Task: estimate the r2SCAN result for N4Ti4V(001) in I4/m (8.4 Å thin film).
Answer: work function 3.08 eV

Q: What does HSE06 give for a neutral Ga vacancy (10-fold site) in Ag2Al2Ga4Mg3 in P-3m1 (44-atom host supercell)?
A: The density of states within about 0.4 eV of the Fermi level is 0.219 states/eV per atom.

Task: estimate the MS0 result for CdHg3SeTe3 in R3m.
Answer: calculated gap between filled and empty levels 0.000 eV

Task: estimate the SOGGA result for FeGaHfRu in F-43m (remark: doubtful: it includes the strain energy of another functional's geometry).
Answer: formation energy -0.44 eV/atom

Q: What does HSEsol give for the (10-10) surface of CoAlF6 in R-3 (7.2 Å film)?
A: The largest spin moment on one atom is 3.317 μB.

Q: What does PBEsol+U give for Hf substituting for Sr in cubic SrTiO3 in Pm-3m (1 in 8) (remark: doubtful: the moment doesn't fit the electron count, so bands are partly filled on this k-mesh)?
A: The calculated widest gap near the Fermi level is 2.478 eV and the calculated gap between filled and empty levels is 0.000 eV.
Experimentally, undoped SrTiO3 (Pm-3m) has a band gap of 3.2 eV (298 K).

Q: What does WC give for a (10-10) slab of ScZr8 (thickness ≈ 7 Å, indexed as {11-20} in the underlying hexagonal cell)?
A: The work function is 4.24 eV.

Task: estimate the PBEsol result for a Pt dopant on a Pd site in Pd2Sc3Zn7 in C2/m (1 out of 6).
Answer: substitution energy -0.27 eV

Q: What does PBEsol+DMFT give for CuF12V2 in P-1?
A: The largest lasting moment of a d shell in the paramagnet is 0.967 μB and the largest instantaneous moment of a d shell is 0.993 μB.

Task: estimate the r2SCAN result for an As dopant on a S site in Ag2HgS2SnTe2 in C2 (1 out of 8).
Answer: calculated gap between filled and empty levels 0.000 eV

Q: What does PET-MAD-S 1.6 (machine-learned potential) give for a Zn dopant on an Al site in AlGeY in I4/mmm (1 out of 10)?
A: The substitution energy is 0.04 eV.

Task: estimate the SevenNet-l3i5 (machine-learned potential) result for tin dioxide in Fd-3m.
Answer: volume 15.4 Å³/atom
When SnO2 (P42/mnm) is measured, the volume is 11.92 Å³/atom (diffraction).

Q: What does PBEsol give for a neutral Pt vacancy (site 2 of 2) in Ca4Pt3 in R-3m (28-atom cell, Pt-rich)?
A: The formation energy is 1.87 eV.

Task: estimate the r2SCAN result for In2Zn4Zr3(010) in C2/m (6.6 Å thin film).
Answer: calculated band gap 0.00 eV

Task: estimate the HSE06@PBE result for HgNa4P2(11-20) in R-3m (9.9 Å thin film).
Answer: electron affinity 2.49 eV

Q: What does HISS+SOC give for ordered Sn0.5Ge0.25Si0.25 in I-42d?
A: The calculated widest gap near the Fermi level is 0.870 eV and the calculated gap between filled and empty levels is 0.870 eV.

Task: estimate the r2SCAN result for ScCu5 in P6/mmm.
Answer: lattice constant a 4.842 Å and lattice constant c 4.039 Å

Task: estimate the HSE12 result for a neutral Hf vacancy (site 1 of 2) in Hf2Zr2MoC5 in R3m (30-atom cell) (remark: doubtful: the cells may differ in a second way, such as a distortion that only some of them made, so their differences needn't come from the stated change).
Answer: density of states within about 0.4 eV of the Fermi level 0.275 states/eV per atom

Q: What does r2SCAN give for Pb3SSn2Te4(11-20) in R3m (8.9 Å thin film)?
A: The surface energy is 0.22 J/m2.

Task: estimate the HSE06 result for LiNbO3-type ZnSnO3 in R3c.
Answer: calculated band gap 3.15 eV
As measured, it has a band gap of 3.4 eV.

Q: What does LDA give for the (11-20) surface of NiCuAl2 in R3m (5.5 Å film) (remark: doubtful)?
A: The density of states within about 0.2 eV of the Fermi level is 0.701 states/eV per atom.

Q: What does HSE03 give for CaPt3Si(100) in I4mm (8.0 Å thin film)?
A: The calculated band gap is 0.00 eV.

Q: What does optB88-vdW give for a Ti dopant on a Zr site in AuGe2Zr2 in P4/mbm (1 out of 12) (remark: doubtful: it includes the strain energy of another functional's geometry)?
A: The substitution energy is 0.64 eV.

Task: estimate the LDA result for Br6SeTl2(101) in I4/m (17.7 Å thin film).
Answer: electron affinity 5.01 eV

Task: estimate the r2SCAN+rVV10 result for the (110) surface of V5CoPt4 in P4/mmm (3.8 Å film).
Answer: calculated band gap 0.00 eV

Q: What does PBEsol give for a neutral Co-on-Ta antisite defect (16-fold site) in CoTa in P63/mmc (supercell of 36 atoms, under cobalt-rich conditions)?
A: The formation energy is 0.36 eV.

Task: estimate the LAK result for Cr2Ta in Fd-3m.
Answer: density of states within about 0.4 eV of the Fermi level 0.871 states/eV per atom

Q: What does SG4 give for a (10-10) slab of La3Ni2RhSn3 (roughly 13 angstroms thick, using the ordered phase's crystallographic axes)?
A: The density of states within about 0.2 eV of the Fermi level is 0.582 states/eV per atom.

Task: estimate the HSE12 result for MoSi2-type PdTi2 in I4/mmm.
Answer: density of states within about 0.4 eV of the Fermi level 0.457 states/eV per atom

Task: estimate the MACE-MPA-0 (machine-learned potential) result for CoNi3V2 in C2.
Answer: shear modulus (Hill average) 79.83 GPa, Young's modulus (Hill average) 212.5 GPa, highest zone-centre vibration of the computed cell 239.0 cm⁻¹, energy of mixing from VNi2 and VCo2 in the Immm structure 13.74 meV/atom, Poisson's ratio (Hill average) 0.331 and longitudinal speed of sound in a polycrystal 6.237 km/s

Task: estimate the PBEsol result for a S dopant on a Se site (next to 2 Ca and 4 La) in CaLa3Se4 in Cmmm (1 out of 16).
Answer: density of states within about 0.4 eV of the Fermi level 0.510 states/eV per atom

Task: estimate the PBEsol result for a (100) slab of dicobalt germanide (thickness ≈ 7 Å, Pt substituted for the outermost Co).
Answer: density of states within about 0.2 eV of the Fermi level 1.153 states/eV per atom, spin polarisation near the Fermi level -58.27 % and largest spin moment on one atom 1.402 μB